PET-OMat-S (machine-learned potential) gives half-Heusler ScNiSb [F-43m] a volume per atom of 18.9 Å^3/atom.
DFT (r2SCAN) gives Cd2LiP2 [I4/mmm] a volume per atom of 21.0 Å^3/atom.
EAM (force field) predicts that bcc tantalum metal (-0.75% biaxial strain in the (001) plane) has a volume per atom of 17.9 Å^3/atom. In the lab, unstrained Ta (Im-3m) shows a volume of 18.01 Å³/atom (diffraction).
DFT (PBE) gives GaAlBa [P-6m2] a volume per atom of 30.5 Å^3/atom.
optB86b-vdW gives zincblende aluminium phosphide a volume per atom of 20.7 Å^3/atom.
PET-MAD-S 1.6 (machine-learned potential) predicts that CuAl2-type In2Ag (+1% biaxial strain in the (001) plane) has a volume per atom of 22.7 Å^3/atom. When unstrained In2Ag (I4/mcm) is measured, the volume is 22.17 Å³/atom (diffraction).
DFT (PBEsol) gives Al2InP3 [Imm2] a volume per atom of 21.9 Å^3/atom.
BLYP predicts that BN [F-43m] has a volume per atom of 6.1 Å^3/atom. Measurements on it find a volume of 5.91 Å³/atom (diffraction).